First-principles data

trigonal RbHgInF$_6$ (space group P312) | N12 | calculated minimum vertical band gap: 3.444 eV
cubic Cs$_2$PbZnF$_6$ (space group Fm$\bar{3}$m) | TASK | calculated minimum vertical band gap: 6.833 eV
monoclinic Cu$_2$InGaSe$_2$Te$_2$ (space group C2), +3% (001) biaxial strain, out-of-plane dimension fixed | r2SCAN+rVV10 | calculated minimum vertical band gap: 0.160 eV
monoclinic Ba$_4$SbICl$_4$ (space group Cm), +0.5% uniaxial deformation along [010] | TASK | calculated minimum vertical band gap: 2.948 eV
wolframite-type scandium tantalate, +1.5% (010) biaxial strain, out-of-plane dimension fixed | HSE12s | calculated minimum vertical band gap: 6.021 eV | strain energy: 7.761 meV atom⁻¹ | direction-averaged in-plane stress σ$_{ip}$ (positive for tension): 6.997 GPa
rhombohedral SrIn$_2$PbCl$_6$ (space group R3), using the CaIn$_2$PbCl$_6$ cell parameters | DD-r2SCANH | calculated minimum vertical band gap: 5.033 eV
rhombohedral Mg$_2$Zn$_3$SSe$_4$ (space group R3m), biaxially strained by +1.6% in the (10$\bar{1}$0) plane | HSE06 hybrid DFT | calculated minimum vertical band gap: 2.462 eV | strain energy: 3.757 meV atom⁻¹ | direction-averaged in-plane stress σ$_{ip}$ (positive for tension): 1.569 GPa
MgZnO2 (space group P-4m2), at 5 GPa | DFT-LDA | calculated minimum vertical band gap: 2.036 eV [experiment: MgZnO2 (alloy, P63mc): band gap = 4.5 eV (film)]
tetragonal ZnGa$_2$SiN$_4$ (space group I$\bar{4}$2m) | DFT-LDA | calculated minimum vertical band gap: 2.594 eV
rhombohedral Ga$_2$Al$_3$As$_4$Sb (space group R3m) | DFT-LDA (remark: doubtful: the gap is so narrow that the bands may be crossed or inverted) | calculated minimum vertical band gap: 0.083 eV
orthorhombic MgSnS$_3$ (space group Pnma) | HISS | calculated minimum vertical band gap: 1.719 eV
Zn5S2SeTe2 (space group Cm), -1% biaxial strain in the (001) plane | HSE06 hybrid DFT | calculated minimum vertical band gap: 1.950 eV | strain energy: 1.448 meV atom⁻¹ | direction-averaged in-plane stress σ$_{ip}$ (positive for tension): -0.978 GPa